First-principles data

WMoTe₄ in Pmn2₁, no. 31, (001)-plane biaxial strain: +1% / PBE+D3(BJ) / lattice constant a 3.519 Å / lattice constant b 6.358 Å / mean distance to the nearest neighbour 2.741 Å / shortest distance from Mo to its first shell of neighbours 2.715 Å / longest distance from Mo to its first shell of neighbours 2.883 Å
Mg₄Zn₃O₇ in R3̄m, no. 166, uniaxial strain ∥ [0001]: +1.5% / rigid-ion Morse (force field) / energy relative to the unstrained cell 1.831 meV/atom / uniaxial stress, positive in tension 4.226 GPa
BaIr₂B₂ in I4/mmm, no. 139, same cell size and shape as BaIr₂P₂ / PBEsol / density of states within about 0.2 eV of the Fermi level 0.325 states/eV per atom / Drude plasma energy (mean over directions) 3.250 eV / Drude plasma energy (in the basal plane) 3.562 eV / Drude plasma energy (along c) 2.514 eV / resistivity times mean free path, ρλ (mean over directions) 23.59 10⁻¹⁶ Ω m² / resistivity times mean free path, ρλ (in the basal plane) 19.83 10⁻¹⁶ Ω m²
stannic oxide in P3₂21, no. 154 / PW91 / volume 17.4 Å³/atom [measured: SnO2 (P42/mnm): volume = 11.97 Å³/atom (diffraction)]
indium(I) bromide in Pm3̄m, no. 221 / SCAN / calculated band gap 1.42 eV [measured: InBr (Cmcm): band gap = 2.13 eV (an indirect exciton gap, at 2 K, by wavelength-modulated absorption, on a single crystal)]
CuZn₂O₃ in P3m1, no. 156 / PBE / density of states within about 0.2 eV of the Fermi level 0.532 states/eV per atom
cubic PbZrO3 in Pm-3m / AM05 / volume 14.3 Å³/atom [measured: PbZrO3 (Pbam): volume = 14.25 Å³/atom (300 K, diffraction)]
W3TaSi8 in Immm / PBEsol / density 9.725 g/cm³ / mean distance to the nearest neighbour 2.620 Å / lattice constant a 4.548 Å / lattice constant b 7.898 Å / lattice constant c 9.099 Å / mean distance from the Ta site to its 10 nearest neighbours 2.633 Å
sodium iron trifluoride in Cmcm, no. 63, spins antiparallel between neighbouring (010) planes / PW91 / magnetic moment 0.00 μB/atom
PtCu₂ in C2/m, no. 12, (001) plane strained biaxially by +3%, remaining dimensions unchanged / LDA / density of states within about 0.2 eV of the Fermi level 0.420 states/eV per atom / energy relative to the unstrained cell 31.29 meV/atom / mean in-plane stress, positive in tension 12.51 GPa
HfMoN2 in P-6m2 / optB88-vdW / formation energy -1.04 eV/atom
Sc₃In₂N₅ in R3̄m, no. 166 / vdW-DF-cx (remark: doubtful: it includes the strain energy of another functional's geometry) / formation energy -1.42 eV/atom
Pb₄SeTe₃ in R3̄m, no. 166, (0001)-plane biaxial strain: -1.2% / LDA / volume 30.9 Å³/atom
Zr3Si5C8 in P-4, +1.5% biaxial strain in the (100) plane / LDA (remark: doubtful: the gap is so narrow that the bands may be inverted) / hole mass (harmonic mean over directions) 0.695 m_e
W3MoS8 in Pmm2, -3.6% biaxial strain in the (010) plane / PBE+D3(BJ) / calculated smallest direct gap 1.145 eV [measured: Mo0.25W0.75S2 (alloy, P63/mmc): band gap = 2.27 eV (1 layer, 300 K, scanning tunnelling spectroscopy)]
barium indium tantalate in P4/mmm, no. 123 / PBEsol (remark: doubtful) / electron effective mass 0.44 m_e
aluminium tantalate in C2/m, no. 12 / PBE (remark: doubtful) / hole mass (harmonic mean over directions) 2.848 m_e
zinc-blende CdTe in F-43m, -1.2% uniaxial strain along [111] / bond-order (force field) / energy relative to the unstrained cell 0.772 meV/atom / uniaxial stress, positive in tension -0.601 GPa
Ba₂CaTi₃O₉ in P3̄m1, no. 164, same cell size and shape as Ba₂SrTi₃O₉ / r2SCAN (remark: doubtful) / hole mass (harmonic mean over directions) 1.194 m_e
manganese orthotellurate in R3̄, no. 148, uniaxial strain ∥ [112̄0]: +0.5% / PBEsol / volume 12.0 Å³/atom [measured: unstrained Mn3TeO6 (R-3): volume = 12.11 Å³/atom (293 K, diffraction)]
yttrium tantalate in Cmmm, no. 65 / SevenNet-l3i5 (machine-learned potential) / bulk modulus 172 GPa
MgZnO₂ in R3m, no. 160, (101̄0)-plane biaxial strain: -0.75% / PET-OMAD-S (machine-learned potential) / lowest optical phonon at the zone centre (negative if imaginary) 112.8 cm⁻¹
CaGaGeH in P3m1, +2% biaxial strain in the (0001) plane, other dimensions held / revPBE / hole mass (harmonic mean over directions) 0.121 m_e
magnesium selenide in R3m, no. 160 / r2SCAN+D4 (remark: without LO-TO splitting) / highest zone-center phonon 335 cm-1